Computed values

Task: estimate the LAK result for Ti8Al4CN3 (P-3m1) (+2% biaxial strain in the (0001) plane).
Answer: computed VBM–CBM gap 0.00 eV

Q: What does rSCAN give for BiAs (R3m) (lattice parameters set to BiSb values) (remark: doubtful: so small a gap may close between the k-points)?
A: The computed VBM–CBM gap is 0.09 eV.

Q: What does DFT (PBE) give for FeNiO₂ (C2/m)?
A: The cell volume per atom is 9.6 Å^3/atom.

Task: estimate the DFT (PBEsol) result for CoAgTe₄ (P2₁/c).
Answer: formation enthalpy -0.14 eV per atom

Q: What does PET-MAD-S 1.6 (machine-learned potential) give for ordered Ba₀.₅Ca₀.₅NbO₃ (P4/mmm) (+2.25% strain applied along the [100] axis)?
A: The E_strain is 5.835 meV/atom and the uniaxial normal stress (compression negative) is 6.033 GPa.

Task: estimate the DFT (PBEsol) result for ThIrIn (P6̄2m).
Answer: formation enthalpy -0.75 eV per atom

Q: What does PET-OMat-S (machine-learned potential) give for PbHgSeTe (R3m)?
A: The formation enthalpy is -0.23 eV per atom.

Q: What does DFT-LDA give for a 2D form of Bi₂S₃?
A: The wavenumber of the lowest-lying optical phonon at the Brillouin zone centre (negative if imaginary) is 43.64 cm^-1.

Q: What does DFT (PBE) give for AgCrSeTe (R3m) (under biaxial strain of -1.5% in the (0001) plane)?
A: The largest local spin magnetic moment μ_spin is 2.746 Bohr magnetons.

Task: estimate the SevenNet-l3i5 (machine-learned potential) result for CsKSnF₆ (P3m1).
Answer: wavenumber of the lowest-lying optical phonon at the Brillouin zone centre (negative if imaginary) -30.92 cm^-1

Task: estimate the MACE-MPA-0+D3(BJ) (machine-learned potential) result for In2SeS (P3m1) (P3m1 order with 33% unlike pairs).
Answer: formation enthalpy -0.55 eV per atom

Task: estimate the r2SCAN meta-GGA result for WMoSb2 (P-6m2) (+1.6% biaxial strain in the (10-10) plane).
Answer: electronic DOS in a window of about ±0.2 eV centered on the Fermi energy 0.448 states/eV per atom and average Fermi velocity 5.705 10⁵ m/s

Q: What does r2SCAN meta-GGA give for a sheet of PdTe2 (-1% biaxial strain in its plane) (remark: doubtful)?
A: The m_e* is 1.09 m_0.

Task: estimate the DFT (PBEsol) result for α-CdSO4 (Pmn21).
Answer: a 6.543 Å, cell length b 4.726 Å, lattice constant c 4.759 Å, density 4.705 g/cc and average nearest-neighbor distance ⟨d_NN⟩ 1.611 Å
Experiment gives CdSO4 (Pmn21) a = 6.558, b = 4.698, c = 4.719 Å (diffraction, on the paper's own axes) and a density of 4.691 g/cm³ (293 K).

Q: What does vdW-DF-cx give for B₅AlN₆ (P31m) (remark: doubtful: it includes the strain energy of another functional's geometry)?
A: The formation enthalpy is -1.47 eV per atom.

Q: What does GFN1-xTB (tight binding) give for Ga₅InAs₆ (P3m1)?
A: The second-order elastic constant C44 is 20.69 GPa, the Poisson's ratio ν_H in the Hill approximation is 0.329, the Vickers hardness (empirical model) is 3.377 GPa, the speed of sound (longitudinal, polycrystalline) is 4.108 km s⁻¹, the transverse elastic wave velocity in the polycrystal is 2.072 km s⁻¹ and the Debye temperature (elastic) is 238.9 K.

Task: estimate the DFT (PBEsol) result for ordered Sn₀.₅Si₀.₅O₂ (P2).
Answer: cell volume per atom 13.9 Å^3/atom

Task: estimate the DFT (PBE) result for Sn₃Sb₅ (Cm) (lattice parameters set to Bi₃Sb₅ values).
Answer: average nearest-neighbor distance ⟨d_NN⟩ 2.952 Å and Sn-site bond length averaged over the 6 nearest neighbours 3.252 Å

Task: estimate the DFT (PBEsol) result for PtCu₃Al₈ (C222) (under biaxial strain of -3% in the (100) plane) (remark: doubtful).
Answer: E_strain 19.34 meV/atom

Task: estimate the PET-OMat-S (machine-learned potential) result for cubic Na₂S (under biaxial strain of +0.8% in the (001) plane).
Answer: cell volume per atom 23.8 Å^3/atom
Experimentally, unstrained Na2S (Fm-3m) has a volume of 23.39 Å³/atom (diffraction).

Task: estimate the revTPSS result for K₂OsCl₄Br₂ (Imm2) (P = 2 GPa).
Answer: electronic DOS in a window of about ±0.2 eV centered on the Fermi energy 0.474 states/eV per atom, DOS spin polarization near E_F -99.09 % and largest local spin magnetic moment μ_spin 1.424 Bohr magnetons

Task: estimate the MACE-MPA-0 (machine-learned potential) result for Pb₂ZrSnO₆ (Pmm2) (remark: without LO-TO splitting).
Answer: highest Γ-point phonon frequency 696 cm^-1

Task: estimate the PET-MAD-S 1.6 (machine-learned potential) result for hcp Li (-1% strain applied along the [112̄0] axis).
Answer: cell volume per atom 21.1 Å^3/atom
Measurements on unstrained Li (P63/mmc) find a volume of 21.34 Å³/atom (78 K, diffraction).

Q: What does MACE-MPA-0 (machine-learned potential) give for ordered Mg₀.₅Zn₀.₅O (C2/m)?
A: The cell volume per atom is 9.9 Å^3/atom.

Task: estimate the MEAM (force field) result for CoCu (C2/m) (-0.8% uniaxial strain along [100]).
Answer: E_strain 0.455 meV/atom and uniaxial normal stress (compression negative) -1.567 GPa

Q: What does HSE06 hybrid DFT give for layered perovskite LiLaNb₂O₇ (I4̄m2)?
A: The computed VBM–CBM gap is 3.07 eV.

Task: estimate the DFT-LDA result for Nb2CAs MAX phase (P63/mmc).
Answer: electronic DOS in a window of about ±0.2 eV centered on the Fermi energy 0.357 states/eV per atom

Task: estimate the PBE+U result for Ca₂V₃Ag₂O₁₀ (I4/mmm).
Answer: a 3.799 Å and lattice constant c 27.83 Å

Task: estimate the DFT (PBEsol) result for ordered Ba₀.₅Sr₀.₅HfO₃ (P4/mmm) (lattice parameters set to BaSrTi₂O₆ values).
Answer: average nearest-neighbor distance ⟨d_NN⟩ 2.128 Å and Hf-site bond length averaged over the 6 nearest neighbours 1.967 Å

Task: estimate the PBEsol+D3(BJ) result for Al2PAs (P3m1) (+3.6% biaxial strain in the (0001) plane, other dimensions held).
Answer: E_strain 32.45 meV/atom and mean biaxial stress (tension positive) 6.351 GPa

Task: estimate the MACE-MPA-0 (machine-learned potential) result for Hf2ZrTi2N5 (Imm2) (-0.8% biaxial strain in the (100) plane).
Answer: cell volume per atom 11.0 Å^3/atom

Q: What does PBE+D3 give for LiCdB₂ (P6̄m2) (P = 6 GPa)?
A: The electronic DOS in a window of about ±0.2 eV centered on the Fermi energy is 0.183 states/eV per atom and the average Fermi velocity is 9.807 10⁵ m/s.